C40 NbSi2 [P6422], (0001) surface, 6.6 Å film
functional: r2SCAN meta-GGA
work function: 4.08 eV
lab value: NbSi2 (P6222): work function 4.18 eV (298 K)

(10-11) CuMn4 surface [R-3m, #166], 6.4 Å thick film
functional: r2SCAN meta-GGA
remark: doubtful
work function: 4.44 eV

(100) RuAsP surface [Pmn21, #31], 4.4 Å thick film
functional: DFT-LDA
work function: 4.87 eV

ZrSi2 [Cmcm], (001) surface, 9.1 Å film
functional: DFT (PBEsol)
work function: 4.39 eV
lab value: ZrSi2 (Cmcm): work function 3.95 eV

(11-20) WC-type TaN surface, 8.8 Å thick film
functional: DFT (PBE)
work function: 4.51 eV
lab value: TaN (phase not stated): work function 4.3 eV (film, approximate, gate metal)

(110) TiHfSi4 surface [F222, #22], 8.5 Å thick film
functional: DFT (PBE)
work function: 4.09 eV

In, (001) film, about 13 Å thick
functional: rSCAN
work function: 4.11 eV

(0001) Ru surface, 4.3 Å thick film
functional: r2SCAN meta-GGA
work function: 5.03 eV
lab value: work function 5.4 eV ((0001) face)

(110) NbP surface [I41md, #109], 8.2 Å thick film
functional: DFT (PBE)
work function: 3.78 eV

(100) TlCr2 surface [I4/mmm, #139], 6.1 Å thick film
functional: vdW-DF-cx
remark: doubtful
work function: 4.24 eV

Sb, (0001) film, about 15 Å thick, with Sn for the outermost Sb
functional: HSE06 hybrid DFT
remark: doubtful: this k-mesh is coarse for a metal
work function: 4.71 eV

(0001) CuAl2 surface [P-3m1, #164], 6.2 Å thick film
functional: optB88-vdW
work function: 4.49 eV